{"compound": "Ni₂PdCo", "space_group": "#187", "method": "EAM (force field)", "average volume per atom [Å³ per atom]": 12.1}
{"compound": "Ir₂TaZr", "space_group": "#123", "method": "PET-OMAD-S (machine-learned potential)", "average volume per atom [Å³ per atom]": 16.4}
{"compound": "Al₄Cu₂Co", "space_group": "#166", "method": "DFT (PBEsol)", "average volume per atom [Å³ per atom]": 13.3}
{"compound": "TaCa₂Na₃O₆", "space_group": "#70", "method": "r²SCAN+rVV10", "average volume per atom [Å³ per atom]": 12.5, "experiment": "volume 12.81 Å³/atom (298 K, diffraction)"}
{"compound": "Al2AsP", "space_group": "P4/mmm", "method": "rSCAN", "average volume per atom [Å³ per atom]": 17.0}
{"compound": "ScYCS", "space_group": "#186", "method": "DFT (r2SCAN)", "average volume per atom [Å³ per atom]": 17.3}
{"compound": "Sn₂Cu₂PtNiSc₂", "space_group": "#115", "method": "DFT (PBEsol)", "average volume per atom [Å³ per atom]": 16.0}
{"compound": "Al₅Ni₄Ru", "space_group": "#12", "method": "SevenNet-l3i5 (machine-learned potential)", "average volume per atom [Å³ per atom]": 12.4}
{"compound": "Fr₂Sb₂As", "space_group": "#69", "method": "DFT (r2SCAN)", "average volume per atom [Å³ per atom]": 49.2}
{"compound": "NaSO₂Br", "space_group": "#11", "method": "DFT (PBEsol)", "average volume per atom [Å³ per atom]": 20.9}
{"compound": "Al₄NiPtRu₂", "space_group": "#25", "method": "DFT (PBEsol)", "average volume per atom [Å³ per atom]": 13.1}
{"compound": "Tl₅AlGa₃Hf₃", "space_group": "#22", "method": "DFT (PBEsol)", "average volume per atom [Å³ per atom]": 20.2}
{"compound": "L21 InCu₂Zr", "method": "DFT (r2SCAN)", "average volume per atom [Å³ per atom]": 16.3, "experiment": "volume 16.15 Å³/atom (diffraction)"}
{"compound": "SnPbO₃", "space_group": "#148", "method": "DFT (PBEsol)", "average volume per atom [Å³ per atom]": 16.7, "experiment": "SnPbO3 (Fd-3m): volume 15.39 Å³/atom (diffraction)"}
{"compound": "MoW₂ZrS₈", "space_group": "#25", "method": "GFN1-xTB (tight binding)", "remark": "doubtful: it relaxed to a cell whose proportions differ from the given one's by over 8%", "average volume per atom [Å³ per atom]": 18.2}
{"compound": "NiMoSi", "space_group": "#62", "method": "PET-OMat-S (machine-learned potential)", "average volume per atom [Å³ per atom]": 12.8}
{"compound": "SnZrLaKO₆", "space_group": "#82", "method": "MACE-MPA-0 (machine-learned potential)", "average volume per atom [Å³ per atom]": 14.0}
{"compound": "PdPtFe₄", "space_group": "#10", "method": "PET-OMat-S (machine-learned potential)", "average volume per atom [Å³ per atom]": 13.3}
{"compound": "Al₃Zn", "space_group": "#123", "method": "PET-OMat-S (machine-learned potential)", "average volume per atom [Å³ per atom]": 16.2}
{"compound": "Ga₄AlNP₄", "space_group": "#1", "method": "GFN1-xTB (tight binding)", "average volume per atom [Å³ per atom]": 20.1}
{"compound": "ordered Ba₀.₅Ca₀.₅Zn₂O₃", "space_group": "#12", "method": "DFT (r2SCAN)", "average volume per atom [Å³ per atom]": 12.6}
{"compound": "ordered Cd₀.₂₅Hg₀.₇₅Te", "space_group": "#38", "method": "DFT (r2SCAN)", "average volume per atom [Å³ per atom]": 37.4}
{"compound": "HgZn3Te4", "space_group": "Cm", "method": "MACE-MPA-0 (machine-learned potential)", "average volume per atom [Å³ per atom]": 31.5}
{"compound": "Zn₂Pd₄PtRuSc₈", "space_group": "#12", "method": "SevenNet-l3i5 (machine-learned potential)", "average volume per atom [Å³ per atom]": 18.2}
{"compound": "BeLiAs", "space_group": "#186", "method": "DFT (r2SCAN)", "average volume per atom [Å³ per atom]": 13.4, "experiment": "BeLiAs (P4/nmm): volume 14.57 Å³/atom (diffraction)"}
{"compound": "TlRbCsCl₅", "space_group": "#44", "method": "DFT (PBEsol)", "average volume per atom [Å³ per atom]": 34.6}
{"compound": "SrGeV₂O₈", "space_group": "#12", "method": "DFT (r2SCAN)", "average volume per atom [Å³ per atom]": 13.8}
{"compound": "Ni₅Pd₂Pt₂", "space_group": "#12", "method": "MACE-MPA-0 (machine-learned potential)", "average volume per atom [Å³ per atom]": 13.1}
{"compound": "SnIn₂O₅", "space_group": "#63", "method": "DFT (r2SCAN)", "average volume per atom [Å³ per atom]": 14.1}
{"compound": "Bi₄Au₃AgCs₈", "space_group": "#12", "method": "PBEsol+D3", "average volume per atom [Å³ per atom]": 39.3}
{"compound": "CuCsO", "space_group": "#139", "method": "vdW-DF3-opt1", "average volume per atom [Å³ per atom]": 23.3, "experiment": "CuCsO (Ama2): volume 25.60 Å³/atom (diffraction)"}
{"compound": "AgPt₂Ru₃", "space_group": "#8", "method": "PET-OMat-S (machine-learned potential)", "average volume per atom [Å³ per atom]": 15.0}